Volume, by material and method

triclinic (NH4)2Mo4O13
- calculated, r2SCAN+rVV10: 10.71 Å³/atom
- experiment: 10.94 Å³/atom (diffraction)
- experiment: 10.98 Å³/atom (295 K, diffraction)

Ag3AuTe2 (I4132)
- calculated, PBEsol: 22.34 Å³/atom
- calculated, r2SCAN: 23.86 Å³/atom
- calculated, r2SCAN0: 24.14 Å³/atom
- experiment: 23.37 Å³/atom (diffraction)
- experiment: 23.30 Å³/atom (diffraction)

U4Al7Si5 (I4/mmm)
- calculated, r2SCAN: 18.3 Å³/atom
- experiment: 18.30 Å³/atom (293 K, diffraction)

C3H6Cl9N7OP6 (P-1)
- calculated, r2SCAN+rVV10: 16.42 Å³/atom
- experiment: 16.89 Å³/atom (120 K, diffraction)

MoSi2-type ReSi2
- calculated, r2SCAN: 13.04 Å³/atom
- calculated, PBE: 13.33 Å³/atom
- calculated, PBEsol: 13.02 Å³/atom
- experiment: 12.58 Å³/atom (diffraction)

Sr2Bi3 (Pnna)
- calculated, PBE: 36.21 Å³/atom
- calculated, PBEsol: 34.22 Å³/atom
- calculated, r2SCAN: 35.78 Å³/atom
- experiment: 35.03 Å³/atom (diffraction)

Cu2CoB2O6 (P21/c)
- calculated, r2SCAN+U: 9.95 Å³/atom
- calculated, r2SCANh: 9.85 Å³/atom
- experiment: 9.90 Å³/atom (diffraction)

C16H24B2P2 (P-1)
- calculated, CHGNet 0.3.0+D3(BJ) (machine-learned potential): 9.02 Å³/atom
- calculated, r2SCAN+rVV10: 9.27 Å³/atom
- calculated, rVV10: 9.298 Å³/atom
- experiment: 9.55 Å³/atom (99 K, diffraction)

Sr2CdAs2 (Cmc21)
- calculated, HSE06: 29.07 Å³/atom
- calculated, r2SCAN: 29 Å³/atom
- calculated, PBE: 29.45 Å³/atom
- experiment: 28.52 Å³/atom (150 K, diffraction)

NdCoO3 (Pm-3m)
- calculated, PBEsol: 10.24 Å³/atom
- calculated, PET-OMat-S (machine-learned potential): 10.88 Å³/atom
- experiment: 10.72 Å³/atom (diffraction)

damaraite (Pb3O2(OH)Cl)
- calculated, r2SCAN+rVV10: 18.75 Å³/atom
- experiment: 19.10 Å³/atom (diffraction)

C10H7BF2N2O2 (P-1)
- calculated, r2SCAN+rVV10: 9.7 Å³/atom
- experiment: 10.22 Å³/atom (123 K, diffraction)